Calculated properties

Task: estimate the MACE-MPA-0 (machine-learned potential) result for TaY3O7 in Cmme, orthorhombic.
Answer: relative total energy (C2221 phase taken as zero) 258.5 meV atom⁻¹

Q: What does PBE give for Al2Co2Ni in P3m1, trigonal?
A: The net spin moment is 0.5 μ_B/atom.

Task: estimate the GW (G₀W₀@PBE) result for SnNi2Sc2Te in R3m, rhombohedral (at 3 GPa).
Answer: calculated min. direct gap 1.154 eV

Q: What does r2SCAN give for CoFeMn2 in Immm, orthorhombic (+2.4% biaxial strain in the (001) plane)?
A: The net spin moment is 2.8 μ_B/atom.

Task: estimate the r2SCAN result for Zr2PbBaO6 in Pmm2, orthorhombic (+2% biaxial strain in the (001) plane).
Answer: E_strained − E_unstrained 9.737 meV atom⁻¹ and average in-plane stress (tensile positive) 5.433 GPa

Task: estimate the PBE result for Ge4SSe2Te in Pm, monoclinic (Pm order with 67% unlike pairs) (remark: doubtful: it includes the strain energy of another functional's geometry).
Answer: energy relative to the Pm ordering with 22% unlike pairs 1.186 meV atom⁻¹

Task: estimate the PBEsol result for Sn2Pb3S5 in C2/m, monoclinic.
Answer: E_f -0.5 eV per atom

Task: estimate the PBE+D3(BJ) result for trigonal Te.
Answer: a-axis length 4.313 angstrom, unit cell dimension c 5.968 angstrom, D_calc 6.610 g/cm^3, mean nearest-neighbor separation 2.917 angstrom, shortest Te–X distance (X in the first shell) 2.917 angstrom and first-shell Te bond distance (max.) 2.917 angstrom
When it is measured, a = 4.456, c = 5.927 Å (hexagonal A8, 293 K) and the density is 6.25 g/cm³ (metallic, 293 K).

Q: What does GFN1-xTB (tight binding) give for SnSi3 in R-3m, rhombohedral?
A: The average volume per atom is 25 Å3/atom.

Q: What does r2SCAN+rVV10 give for Cd2ZnS3 in Imm2?
A: The effective mass of electrons is 0.16 m_e.

Q: What does PBE give for Sn2Ni3Ag2 in C2/m, monoclinic (+0.75% uniaxial strain along [010])?
A: The a-axis length is 11.94 angstrom, the unit-cell edge length b is 4.087 angstrom, the unit cell dimension c is 5.399 angstrom, the D_calc is 8.445 g/cm^3, the mean nearest-neighbor separation is 2.594 angstrom and the shortest Ag–X distance (X in the first shell) is 2.654 angstrom.

Q: What does MACE-MPA-0 (machine-learned potential) give for TiZrPb2O6 in I4mm, tetragonal (at 5 GPa)?
A: The enthalpy relative to the P4/mmm phase is -31.36 meV atom⁻¹.

Task: estimate the MACE-MPA-0 (machine-learned potential) result for TaY2PO8 in Cm, monoclinic.
Answer: lowest zone-center optical phonon frequency (negative if imaginary) -445.4 1/cm

Q: What does PET-OMat-S (machine-learned potential) give for Ga4In2N3As3 in P3m1, trigonal?
A: The lowest zone-center optical phonon frequency (negative if imaginary) is -25.03 1/cm.

Task: estimate the PBEsol result for grattarolaite (Fe3PO7) in R3m (-0.75% biaxial strain in the (0001) plane) (remark: not the ground state).
Answer: net spin moment 1.4 μ_B/atom

Q: What does r2SCAN give for ScGaO3 in R32 (remark: doubtful: it includes the strain energy of another functional's geometry)?
A: The E_f is -2.9 eV per atom.

Q: What does PBE give for InZnNiAs in P3m1, trigonal?
A: The average volume per atom is 18 Å3/atom.

Q: What does WC give for L21 Co2MnGe (on the lattice of MnCo2Si)?
A: The net spin moment is 1.2 μ_B/atom.
Measurements on unstrained Co2MnGe (Fm-3m) find a saturation moment per atom of 1.278 μB (saturation magnetisation).

Task: estimate the CHGNet 0.3.0 (machine-learned potential) result for TiSrO3 in Imma, orthorhombic (-0.5% uniaxial strain along [100]).
Answer: average volume per atom 12 Å3/atom
As measured, unstrained TiSrO3 (Pm-3m) has a volume of 11.91 Å³/atom (diffraction).

Q: What does PBEsol give for NaSbTe2 in R-3m (+1.2% uniaxial strain along [0001]) (remark: without LO-TO splitting)?
A: The top zone-centre optical mode is 165 1/cm.

Task: estimate the LDA result for beta-Zn2V2O7 in C2/m (-2.4% uniaxial strain along [100]).
Answer: average volume per atom 12 Å3/atom
Experiment gives unstrained Zn2V2O7 (C2/m) a volume of 12.71 Å³/atom (diffraction).

Task: estimate the optB88-vdW result for ZnCdTe2 in P3m1, trigonal (remark: doubtful: it includes the strain energy of another functional's geometry).
Answer: E_f -0.5 eV per atom

Task: estimate the SevenNet-0 (machine-learned potential) result for Cd3Mg5S8 in P-4, tetragonal (remark: without LO-TO splitting).
Answer: top zone-centre optical mode 343 1/cm

Q: What does optB88-vdW give for PtSn2S4Se2 in P3m1, trigonal (at 3 GPa)?
A: The calculated VBM–CBM gap is 0.0 eV.

Task: estimate the HSE06 result for SrPbTi2O6 in P4/mmm (-3% biaxial strain in the (001) plane).
Answer: calculated min. direct gap 3.115 eV

Task: estimate the PBE result for Ge2SiN4 in I-42d, tetragonal (-3% uniaxial strain along [100]).
Answer: average volume per atom 11 Å3/atom

Task: estimate the PET-OMAD-S (machine-learned potential) result for In3GaP4 in P-43m.
Answer: Hill shear modulus 32.15 GPa, Hill-averaged Young's modulus 83.19 GPa, C11 95.68 GPa, C12 53.05 GPa, C44 42.35 GPa and νH 0.294

Task: estimate the GW (G₀W₀@PBE) result for Al3As2Sb in P3m1, trigonal (+1.5% biaxial strain in the (10-10) plane, other dimensions held).
Answer: calculated VBM–CBM gap 1.3 eV

Q: What does SevenNet-0 (machine-learned potential) give for NiPdRhFe in Pmmm, orthorhombic (remark: doubtful: it relaxed to a cell whose proportions differ from the given one's by over 8%)?
A: The compression modulus is 164 GPa.

Q: What does PBEsol give for Ga3PAs2 in Imm2, orthorhombic (remark: doubtful: it includes the strain energy of another functional's geometry)?
A: The E_f is -0.3 eV per atom.

Q: What does PBEsol give for WN in P6_3mc, hexagonal?
A: The average volume per atom is 10 Å3/atom.
In the lab, WN (P-6m2) shows a volume of 10.23 Å³/atom (diffraction).

Q: What does PET-OMAD-S (machine-learned potential) give for GeSc4Te7 in P-3m1, trigonal (remark: doubtful: it includes the strain energy of another functional's geometry)?
A: The E_f is -1.0 eV per atom.